DFT results

We ran DFT (LDA) on B₄Fe₂Mo (space group Immm) and found that its density of electronic states g(E) within roughly 0.2 eV on either side of the Fermi level is 0.585 states/eV per atom, its spin polarisation of the electronic states near the Fermi level is -54.00 % and its largest on-site spin moment is 0.640 μB.

When a sheet of CuAlI4 (+1% biaxial strain in its plane) is calculated with DFT-PBE, the lowest zone-centre optic mode frequency (negative when imaginary) is -42.35 cm-1.

When 2H beta-GaSe (ε_biax = +0.8% in the (0001) plane) is calculated with r2SCAN+D3(BJ), the average volume per atom is 25 Å^3/atom. In experiments on unstrained GaSe (P63/mmc), the volume is 24.24 Å³/atom (diffraction).

We ran SevenNet-0 (machine-learned potential) on SnSSe (space group R3m) (-1.6% uniaxial strain along [1-100]) and found that its elastic strain energy is 0.801 meV/atom and its applied uniaxial stress (σ > 0 for tension) is -0.619 GPa.

We ran non-SCC DFTB (tight binding) on alpha-cristobalite SiO2 (space group P41212) and found that its total-energy difference E − E_Cc is -4.70 meV/atom.

We ran DFT-PBE on Cd3GaN (space group Pm-3m) and found that its incompressibility is 61 GPa.

When HfO₈Ti₂W (space group Cm) (+1.5% [010] uniaxial strain) is calculated with DFT-r2SCAN, the density of electronic states g(E) within roughly 0.4 eV on either side of the Fermi level is 0.300 states/eV per atom, the elastic strain energy is 2.625 meV/atom and the applied uniaxial stress (σ > 0 for tension) is 4.632 GPa.

We ran PET-OMat-S (machine-learned potential) on HfZr2TiO8 (space group C222) (-0.8% uniaxial strain along [001]) and found that its lowest zone-centre optic mode frequency (negative when imaginary) is 97.49 cm-1.